Computed values

HSE06 hybrid DFT run on Hf2NiZnN in No. 129, (100) face, d_slab = 13.6 Å finished: theoretical bandgap energy = 0.00 eV
r²SCAN+D3(BJ) run on CdSiP2 in I-42d finished: theoretical bandgap energy = 1.57 eV [lab value: band gap = 2.3 eV (chalcopyrite)]
HSE06 hybrid DFT run on W7Ag in No. 65, (010) face, d_slab = 11.1 Å finished: theoretical bandgap energy = 0.00 eV
r²SCAN+D4 run on Ba5Sr2 in No. 166, (11-20) face, d_slab = 6.8 Å finished: theoretical bandgap energy = 0.00 eV
DFT (PBEsol) run on Ge4C in No. 12 finished: theoretical bandgap energy = 0.00 eV
HSE06 hybrid DFT run on CuAlSTe in Cc, (010) surface, 15.9 Å film finished: theoretical bandgap energy = 2.14 eV
HSE06 hybrid DFT run on ordered Cd0.4Zn0.6Se in No. 160, (11-20) face, d_slab = 4.1 Å finished: theoretical bandgap energy = 3.09 eV
r²SCAN+D3(BJ) run on Cs3RbNa2As2 in No. 156 finished: theoretical bandgap energy = 0.56 eV
HSE06 hybrid DFT run on AgCuIn2Bi2 in No. 22, (110) face, d_slab = 4.8 Å finished: theoretical bandgap energy = 0.00 eV
PBEsol+D3 run on ordered Al0.75In0.25Br3 in No. 5 finished: theoretical bandgap energy = 2.87 eV
HSE06 hybrid DFT run on SrCaNiZn in No. 160, (11-20) face, d_slab = 6.3 Å finished: theoretical bandgap energy = 0.00 eV
r2SCAN meta-GGA run on Fe2Co in I4/mmm finished: theoretical bandgap energy = 0.00 eV
DFT (PBEsol) run on GaTaO4 in No. 60, (010) face, d_slab = 17.4 Å finished: theoretical bandgap energy = 3.00 eV [lab value: bulk GaTaO4 (P2/c): band gap = 4.61 eV (powder, diffuse reflectance)]
HSE06 hybrid DFT run on Nb5Cr4Fe in No. 123 finished: theoretical bandgap energy = 0.00 eV
r²SCAN+rVV10 run on MgSc2Ni in No. 123 finished: theoretical bandgap energy = 0.00 eV
HSE06 hybrid DFT run on Pt5Cu in C2/m, (110) surface, 5.3 Å film finished: theoretical bandgap energy = 0.00 eV
HLE17 run on Sc2BiS in No. 166, (11-20) face, d_slab = 5.7 Å finished: theoretical bandgap energy = 0.00 eV
HSE06 hybrid DFT run on BaGa2Si2 in No. 63, (100) face, d_slab = 8.5 Å finished: theoretical bandgap energy = 0.00 eV
HSE06 hybrid DFT run on Sc2O3 in No. 167 finished: theoretical bandgap energy = 6.02 eV [lab value: Sc2O3 (bixbyite, Ia-3): band gap = 6.3 eV]
PBEsol+DMFT run on Rh2CoAl in No. 156, (11-20) face, d_slab = 8.0 Å finished: theoretical bandgap energy = 0.00 eV
HSE06 hybrid DFT run on Y2CF2, (11-20) film, about 7 Å thick (on the ordered crystal's own axes), with Bi for the outermost Y finished: theoretical bandgap energy = 1.44 eV
vdW-DF-C09 run on MgTl2Cl4 in C2/m, (110) surface, 10.8 Å film finished: theoretical bandgap energy = 3.58 eV
HSE12s run on Cs3TaO4 in No. 121, (100) face, d_slab = 6.1 Å finished: theoretical bandgap energy = 4.10 eV
DFT-LDA run on Hf3TiPt6 in Amm2 finished: theoretical bandgap energy = 0.00 eV